Calculated properties

NaSnN (P63mc) was studied in PET-OMAD-S (machine-learned potential), where its average volume per atom equals 17 Å^3/atom. Experiment gives it a volume of 17.44 Å³/atom (220 K, diffraction).

L12 AuCu3 (Pm-3m) (at 12 GPa) was studied in SCAN, where its average volume per atom equals 12 Å^3/atom. In experiments on AuCu3 (Pm-3m) at ambient pressure, the volume is 13.08 Å³/atom (diffraction).